{"formula": "MoSeTe", "sg": "P6₃mc", "case": "2D slab, number of layers: 1", "xc": "DFT (LDA)", "theoretical lowest direct bandgap [eV]": 1.450}
{"formula": "Na₄MgTe₂Cl₂", "sg": "I4/mmm", "case": "(1 0 0) slab, 11.8 Å thick layer", "xc": "DFT-PBE", "theoretical lowest direct bandgap [eV]": 1.864}
{"formula": "In₂S₃", "sg": "R-3c", "case": "(0001) slab, 11.7 Å thick layer", "xc": "PBE+D3(BJ)", "theoretical lowest direct bandgap [eV]": 0.953, "observed": "bulk In2S3 (β, tetragonal, spinel type, I41/amd): smallest direct gap 2.03 eV"}
{"formula": "cubic HgTe", "sg": "F-43m", "case": "(1 1 0) slab, 4.6 Å thick layer", "xc": "DFT-HSE06", "theoretical lowest direct bandgap [eV]": 1.991, "observed": "bulk HgTe (F-43m): band gap 0 eV (a semimetal, at an unstated temperature)"}
{"formula": "Ba₂SnPbO₆", "case": "(100)-oriented film, ~9 Å thick", "xc": "PBEsol+D3(BJ)", "theoretical lowest direct bandgap [eV]": 0.612}
{"formula": "Ga₂SeS", "sg": "P3m1", "xc": "HSE06@PBE", "theoretical lowest direct bandgap [eV]": 1.954}
{"formula": "InGaPAs", "sg": "R3m", "xc": "HSE06@PBE", "theoretical lowest direct bandgap [eV]": 0.738}
{"formula": "Al2SeS", "sg": "P63mc", "case": "sheet, 1 layer", "xc": "DFT-HSE06", "theoretical lowest direct bandgap [eV]": 3.519}
{"formula": "Ca2Zn2S3Se", "sg": "P3m1", "case": "(11-20) surface, 4.2 Å film", "xc": "HSE06@PBE", "theoretical lowest direct bandgap [eV]": 3.747}
{"formula": "alpha-cristobalite GeO₂", "case": "(0 0 1) slab, 9.1 Å thick layer", "xc": "SCAN", "theoretical lowest direct bandgap [eV]": 2.227, "observed": "bulk GeO2 (rutile, P42/mnm): band gap 4.68 eV"}
{"formula": "Sn₃SSeTe", "sg": "P3m1", "case": "(11-20) slab, 8.5 Å thick layer", "xc": "optB86b-vdW", "theoretical lowest direct bandgap [eV]": 1.119}
{"formula": "ZnO", "case": "(110)-oriented film, ~9 Å thick, outermost Zn replaced by Mg", "xc": "DFT (LDA)", "theoretical lowest direct bandgap [eV]": 0.680}
{"formula": "B₂NP", "sg": "R3m", "case": "(11-20) slab, 7.2 Å thick layer", "xc": "vdW-DF", "theoretical lowest direct bandgap [eV]": 1.026}
{"formula": "GeTiO₃", "sg": "R-3", "xc": "DFT-HSE06", "theoretical lowest direct bandgap [eV]": 2.346}
{"formula": "SnPtS₂Se₂", "sg": "P2/m", "case": "2D slab, number of layers: 1", "xc": "HSE06@PBE", "theoretical lowest direct bandgap [eV]": 2.257}
{"formula": "Mg2ZnO3", "sg": "I4/mmm", "xc": "PBE0@PBE", "theoretical lowest direct bandgap [eV]": 5.777}